DFT results

Formula & Symmetry & System & Theory & Remark & Result & measured \\
\hline
HgZn$_{5}$S$_{5}$Te & P3m1 & substitutional Cd impurity at the Zn site (site 5 of 5), 1 out of 15 & r²SCAN & - & calculated HOMO-LUMO energy gap ΔE$_{HL}$ 0.000 eV & - \\
Al$_{3}$InAs$_{4}$ & P-43m & - & r²SCAN & doubtful: it includes the strain energy of another functional's geometry & mixing energy relative to InAs and AlAs in the F-43m structure 10.53 meV/atom & - \\
BaSnPCl & R3m & ultrathin sheet, 2 layers thick & rev-vdW-DF2 & - & calculated band-gap energy 0.0 eV & - \\
cubic lithium iodide & - & (001) surface plane, 11.8 Å thin film & GGA-PBEsol & - & specific surface energy 0.1 J/m^2 & - \\
TiSn3S7Se & - & sheet & LDA & - & IP 6.7 eV & - \\
layered perovskite KLaTiO$_{4}$ & - & (100) surface plane, 3.8 Å thin film & HSE06 & - & IP 6.2 eV & - \\
Sn$_{2}$GeSiO$_{8}$ & P2 & substitutional In impurity at the Ge site, 1 out of 4 & MACE-MPA-0 (machine-learned potential) & - & substitutional energy 1.6 eV & - \\
Sb3N5 & Cmcm & (001) surface, 10.4 Å film & GGA-PBE & - & electron affinity χ 5.4 eV & - \\
TiSSe & - & ultrathin sheet & HSE06 & - & electron affinity χ 5.4 eV & - \\
α-germanium & - & - & r²SCAN & - & Γ-point frequency of the computational cell's topmost phonon branch 300.6 cm^-1 & - \\
CuInO$_{2}$ (copper indium oxide) & P3m1 & (11-20) surface plane, 5.1 Å thin film & PET-OMat-S (machine-learned potential) & - & specific surface energy 0.6 J/m^2 & - \\
Al$_{3}$Ni$_{2}$ & - & slab cut parallel to the (0001) plane, approximately 10 Å thick, with In on the outermost Al sites & PW91 & - & vacuum work function 3.7 eV & - \\
NaLiH4N2 & Fdd2 & - & HSE06@PBE & - & calculated band-gap energy 3.6 eV & - \\
Mg$_{2}$SiO$_{4}$ (dimagnesium silicate) & Fd-3m & - & PBE+D4 & - & calculated width of the largest electronic gap close to E$_{F}$ 4.788 eV; calculated HOMO-LUMO energy gap ΔE$_{HL}$ 4.788 eV & Mg2SiO4 (forsterite, Pnma): band gap = 8.4 eV (single crystal) \\
B1 rubidium fluoride & - & (001) surface plane, 11.5 Å thin film & HSE06@PBE & - & IP 7.5 eV & - \\
Cu$_{2}$NF & P-4m2 & substitutional O impurity at the F site, doped with 12.5% oxygen & r²SCAN & - & mean density of states in a window of roughly ±0.4 eV centred on E$_{F}$ 0.360 states/eV per atom & - \\
La$_{3}$AgSiS$_{7}$ & P6$_{3}$ & neutral La interstitial, 24 atoms per supercell, pure elements as reference & vdW-DF-cx & doubtful: it includes the strain energy of another functional's geometry & E$_{f}$ 0.6 eV & - \\
hexagonal ReB2 & P63/mmc & - & GGA-PBEsol & - & mean density of states in a window of roughly ±0.4 eV centred on E$_{F}$ 0.208 states/eV per atom & - \\
gamma-MoNi$_{3}$ & - & (100) surface plane, 6.4 Å thin film & WC & - & mean density of states in a window of roughly ±0.2 eV centred on E$_{F}$ 1.040 states/eV per atom & - \\
NaAgLi$_{2}$S$_{2}$ & P-4m2 & - & HSE06 & doubtful: it includes the strain energy of another functional's geometry & mixing energy relative to NaLiS and AgLiS in the F-43m structure 0.928 meV/atom & - \\
LiGaGe & P6$_{3}$mc & (11-20) surface plane, 8.4 Å thin film & SCAN & doubtful: it includes the strain energy of another functional's geometry & specific surface energy 0.8 J/m^2 & - \\
Sn3Ge5 & R3m & neutral Sn vacancy (site 1 of 3), 32-atom cell, Ge-rich & GGA-PBEsol & - & E$_{f}$ 2.4 eV & - \\
Ga$_{2}$Al$_{3}$P$_{5}$ & Cm & substitutional Sn impurity at the Ga site, 1 out of 6 & GGA-PBEsol & - & substitutional energy 1.6 eV & - \\
AuCd & R-3m & (11-20) surface plane, 10.5 Å thin film & GGA-PBEsol & - & mean density of states in a window of roughly ±0.2 eV centred on E$_{F}$ 0.409 states/eV per atom & - \\
sulvanite-type Cu3TaSe4 & P-43m & neutral Ta vacancy, 32-atom cell & r²SCAN & - & net spin magnetisation per cell 0.999 μB; max. atomic spin moment m$_{s}$ 0.123 μB & - \\
trirutile-type MgBi$_{2}$O$_{6}$ & - & (100) surface plane, 9.7 Å thin film & r²SCAN0 & - & IP 9.6 eV & - \\
Hf$_{2}$Zr$_{3}$S$_{10}$ & - & ultrathin sheet & r²SCAN+D3(BJ) & - & IP 6.8 eV & - \\
C (carbon) & Fd-3m & - & GFN1-xTB (tight binding) & - & V/N 6 A^3/atom & volume = 5.67 Å³/atom (293 K, diffraction) \\
chalcostibite copper antimony disulphide & - & - & r²SCAN+rVV10 & - & enthalpy of formation -0.4 eV/atom & formation enthalpy = -126.9 kJ/mol (powder, 298 K, EMF with a Cu+ solid electrolyte) \\
Pt$_{3}$PdGeSi$_{3}$ & Pm & substitutional Al impurity at the Si site (next to 2 Ge, 1 Pd and 5 Pt), doped with 8.33% aluminum & GGA-PBE & - & mean density of states in a window of roughly ±0.4 eV centred on E$_{F}$ 0.252 states/eV per atom & - \\
HfSnSe$_{4}$ & Pc & - & TPSS & doubtful: it includes the strain energy of another functional's geometry & enthalpy of formation -0.7 eV/atom & - \\
AgO (silver monoxide) & P4$_{2}$/mmc & (101) surface plane, 8.3 Å thin film & r²SCAN+D3(BJ) & - & vacuum work function 5.5 eV & - \\